PBE0 predicts that antifluorite lithium selenide has a cell volume per atom of 17.8 Å^3/atom. In experiments on it, the volume is 18.05 Å³/atom (diffraction).

revTPSS gives L12 AuCu$_3$ a unit-cell parameter a of 3.709 Å. Experimentally, it has a = 3.749 Å (AuCu3 I, single crystal, 298 K, X-ray diffraction).

LAK predicts that rutile magnesium fluoride has a calculated bandgap of 7.97 eV. When MgF2 (P42/mnm) is measured, the band gap is 12.2 eV.

vdW-DF-cx predicts that SrNa$_2$GeS$_4$ (space group R3c) has a cell volume per atom of 23.1 Å^3/atom. As measured, it has a volume of 23.15 Å³/atom (296 K, diffraction).